Crystal & Space group & Case & measured & Theory & Remark & Result \\
\hline
hcp Pd & P6$_{3}$/mmc & - & - & r²SCAN & - & lowest zone-centre optic mode frequency (negative when imaginary) 62.60 1/cm \\
Pt$_{7}$Si$_{4}$ & Imm2 & under an applied pressure of 8 GPa & - & optB88-vdW & - & cell volume per atom 14.8 Å^3/atom \\
cubic perovskite BaTiO$_{3}$ & - & - & volume 12.89 Å³/atom (diffraction) & SevenNet-0 (machine-learned potential) & - & cell volume per atom 13.1 Å^3/atom \\
fluorite-type MgF$_{2}$ & - & - & MgF2 (P42/mnm): volume 10.88 Å³/atom (diffraction) & GGA-PBEsol & - & cell volume per atom 9.9 Å^3/atom \\
Na$_{6}$CTe & R$\bar{3}$m & - & - & PET-OMat-S (machine-learned potential) & without LO-TO splitting & highest-frequency Γ mode without LO–TO splitting 438 1/cm \\
LaLuAl$_{2}$O$_{6}$ & I$\bar{4}$2m & - & - & GGA-PBE & - & cell volume per atom 10.7 Å^3/atom \\
CrS$_{2}$ & P$\bar{3}$m1 & - & - & HSEsol & - & net magnetization 0.71 Bohr magnetons per atom \\
TaSbO$_{5}$ & Pm & -1.5% biaxial strain parallel to (001) & - & GGA-PBE & - & calculated bandgap 1.40 eV \\
Cd$_{2}$Mg$_{3}$S$_{3}$Se$_{2}$ & R3m & - & - & PET-OMAD-S (machine-learned potential) & - & formation energy per atom -1.03 eV atom⁻¹ \\
GeTi$_{2}$C$_{2}$Sn & P3m1 & - & - & PET-MAD-S 1.6 (machine-learned potential) & - & lowest zone-centre optic mode frequency (negative when imaginary) 64.02 1/cm \\
Fe$_{2}$Co$_{2}$Pt & R3m & - & - & GGA-PBEsol & - & formation energy per atom 0.07 eV atom⁻¹ \\
Zn$_{2}$HgS$_{2}$Te & P3m1 & - & - & Stillinger-Weber (force field) & - & cell volume per atom 24.0 Å^3/atom \\
Al$_{3}$As$_{2}$Sb & I$\bar{4}$m2 & - & - & PBE+D3 & - & formation energy per atom -0.34 eV atom⁻¹ \\
MoSSe & - & isolated sheet, under an in-plane biaxial strain of +2.4% & - & Stillinger-Weber (force field) & without LO-TO splitting & highest-frequency Γ mode without LO–TO splitting 487 1/cm \\
Ti$_{5}$SSe$_{5}$Te$_{4}$ & P3m1 & - & - & GGA-PBE & doubtful: the average over energy may be far from the value at the Fermi level itself, and can even change the other way & DOS near E$_{F}$ (about ±0.4 eV) 0.425 states/eV per atom \\
Fe$_{2}$PtPd & P4/mmm & -1% biaxial strain parallel to (100) & - & GGA-PBEsol & - & cell volume per atom 13.2 Å^3/atom \\
K$_{2}$PbSnICl$_{5}$ & Pmmm & - & - & LDA & - & calculated minimum direct energy gap 0.922 eV \\
WO3 & Pm-3m & - & WO3 (P21/c): smallest direct gap 3.5 eV (direct optical gap, photoelectrochemical) & HSE06@PBE & - & calculated minimum direct energy gap 3.204 eV \\
NbWO$_{4}$ & Cm & - & - & GGA-PBE & - & DOS near E$_{F}$ (about ±0.2 eV) 0.339 states/eV per atom \\
orthorhombic PtSi & Pnma & under an applied pressure of 3 GPa & - & PET-MAD-S 1.6 (machine-learned potential) & without LO-TO splitting & highest-frequency Γ mode without LO–TO splitting 390 1/cm \\
Y$_{2}$S$_{2}$Te & I4$_{1}$md & - & - & revTPSS & - & calculated bandgap 1.74 eV \\
wurtzite AlSb & P6$_{3}$mc & -1.2% biaxial strain parallel to (11$\bar{2}$0) & unstrained AlSb (F-43m): band gap 1.6 eV & HSE06@PBE & - & calculated bandgap 1.39 eV \\
YInN$_{2}$ & P4/nmm & +1.5% biaxial strain parallel to (001) & - & r²SCAN & - & strain energy E$_{s}$ 5.165 meV/atom; average in-plane stress (tensile positive) 3.851 GPa \\
Cr$_{2}$AlSbSe$_{6}$ & R3 & - & - & GGA-PBEsol & - & net magnetization 0.60 Bohr magnetons per atom \\
hexagonal La$_{2}$O$_{3}$ & P$\bar{3}$m1 & +1% [0001] uniaxial strain & - & PBE+D3(BJ) & doubtful & harmonic average of the effective mass of holes over crystal directions 1.886 m₀ \\
Nb$_{3}$CS$_{2}$ & P$\bar{3}$m1 & under an applied pressure of 12 GPa & - & WC & - & DOS near E$_{F}$ (about ±0.4 eV) 0.654 states/eV per atom \\
Ni2MnSi & Fm-3m & - & - & GGA-PBEsol & - & length of lattice vector a 5.620 Å; crystallographic density D$_{x}$ 7.501 g/cm^3; nearest-neighbor distance averaged over all atoms 2.433 Å \\
NiFe & R$\bar{3}$m & -0.8% biaxial strain parallel to (0001) & - & GGA-PBE & doubtful & strain energy E$_{s}$ 1.733 meV/atom \\
Na4Au3 & Cmmm & - & - & GGA-PBEsol & - & calculated bandgap 0.00 eV \\
Mg$_{3}$Sb$_{2}$P$_{4}$ & P$\bar{4}$3m & +3.6% (001) biaxial strain, out-of-plane dimension fixed & - & GGA-PBE & - & DOS near E$_{F}$ (about ±0.2 eV) 0.190 states/eV per atom \\
zinc-blende AlP & F-43m & - & - & RPBE & - & Voigt–Reuss–Hill shear modulus 47.21 GPa; aggregate Young's modulus Y (VRH) 118.1 GPa; elastic stiffness coefficient c$_{11}$ 122.6 GPa; elastic stiffness coefficient c$_{12}$ 57.44 GPa; elastic stiffness coefficient c$_{44}$ 60.55 GPa \\
Sc$_{7}$InN$_{8}$ & C2/m & - & - & WC & - & calculated bandgap 0.42 eV \\